First-principles data

Calculations on monoclinic molybdenum ditelluride with MACE-MPA-0 (machine-learned potential) (remark: doubtful: it includes the strain energy of another functional's geometry) yield a formation energy per atom of -0.26 eV per atom. In the lab, it shows a formation enthalpy of -84 kJ/mol (powder, 298.15 K, quoted from O'Hare and Hope). With PBE, we obtain for P substituting for Te (next to 3 W) in WMoSe3Te (P3m1) (16.7% P) (remark: doubtful) a total magnetic moment per cell of 0.001 μ_B and a max. atomic spin moment ms of 0.001 μ_B. Calculations on the (001) surface of TiAu2 (No. 139) (4.2 Å thick) with WC (remark: doubtful: it includes the strain energy of another functional's geometry) yield a surface energy σ of 1.68 J m⁻². Calculations on the (001) surface of rock salt lanthanum arsenide (9.2 Å thick) with MACE-MPA-0 (machine-learned potential) yield a surface energy σ of 0.59 J m⁻². Calculations on a nanosheet of 3R-molybdenum disulphide (No. 160) (4 ML) with HSE06@PBE (remark: doubtful) yield an E_vac − E_VBM of 5.35 eV. Experiment gives MoS2 (2H monolayer, P63/mmc) an ionisation energy of 6.02 eV (monolayer, UPS). With PET-OMat-S+D3(BJ) (machine-learned potential), we obtain for ordered Ga0.5Al0.5N (No. 8) a formation energy per atom of -1.08 eV per atom. Calculations on a nanosheet of MoSeTe (No. 186) (2 ML) with PBE+D3(BJ) yield a theoretical band gap of 0.74 eV. With PBE, we obtain for the (001) surface of trirutile-type magnesium tantalate (9.2 Å thick) (remark: doubtful: it includes the strain energy of another functional's geometry) a surface energy σ of 1.89 J m⁻². With SevenNet-l3i5 (machine-learned potential), we obtain for GaAl2As3 (No. 71) a bulk modulus B of 77 GPa. Calculations on a thin (100)-oriented layer of TiMoSi2 (thickness: approx. 8 Å, indexing: ordered cell, substitution: Hf for outermost Ti) with PBE yield a density of electronic states g(E) within roughly 0.2 eV on either side of the Fermi level of 0.618 states/eV per atom. Calculations on the (11-20) surface of Pb2TeS (R-3m) (4.4 Å film) with optB88-vdW yield an electron affinity χ of 3.37 eV. With PBEsol, we obtain for YAlO3 (yttrium orthoaluminate) (No. 148) a total (electronic + ionic) dielectric constant of 15.4. In experiments on YAlO3 (Pnma), the static permittivity is 15.7 (at 10 GHz). Calculations on the (101) surface of CoNiSi4 (No. 123) (12.4 Å thick) with PW91 yield a density of electronic states g(E) within roughly 0.2 eV on either side of the Fermi level of 0.273 states/eV per atom. Calculations on a nanosheet of rucklidgeite (PbBi2Te4) (No. 166) (2 ML) with PBE yield an E_vac − E_VBM of 5.07 eV. Calculations on a sheet of AlCl3 (C2/m) (3 layers) with PBE+rVV10L yield an E_vac − E_VBM of 7.77 eV. Calculations on the (010) surface of Li2ZnGeO4 (C2/m) (7.3 Å film) with PBEsol yield a theoretical smallest valence-to-conduction band gap at the same k-point of 2.305 eV.